Simulation summary

* chalcopyrite AgFeSe<sub>2</sub> [I-42d]: HSE06 calculated E<sub>g</sub> (direct) 1.819 eV, largest single-site spin moment (m<sub>max</sub>) 3.797 μ_B
* wurtzite CdTe [P6<sub>3</sub>mc]: PBEsol (remark: without LO-TO splitting) ω<sub>max</sub>(Γ) 144 1/cm; vs experimental value: CdTe (F-43m): highest zone-centre phonon 141 cm⁻¹ (Raman scattering)
* Sc<sub>3</sub>HfZr<sub>2</sub>Ni<sub>6</sub> [C2/m]: PBEsol heat of formation -0.44 eV/atom
* Nb4Rh [R-3m]: r2SCAN phonon contribution to the basal-plane electrical resistivity at room temperature 23.98 μΩ cm, c-axis resistivity due to electron-phonon scattering at room temperature 23.18 μΩ cm, electron-phonon coupling parameter 0.532, electron mean free path at room temperature 4.634 nm